Calculated properties

With hybrid DFT (HSE06), we obtain for TlAu4I5 [P-42_1m, #113] a calculated band gap of 1.7 eV.
With DFT (r2SCAN), we obtain for lithium orthothiostannate [P222_1, #17] a formation energy of -1.1 eV/atom.
Calculations on europium thiosilicate [P2_1, #4] with DFT (r2SCAN) yield a volume of 24 Å³/atom. Experiment gives Eu2SiS4 (P21/m) a volume of 23.93 Å³/atom (100 K, diffraction).
Calculations on hexagonal GaTe [P63/mmc] with hybrid DFT (HSE06) yield a calculated least direct gap of 1.49 eV. In the lab, GaTe (P63/mmc) shows a smallest direct gap of 1.45 eV (film, optical transmission).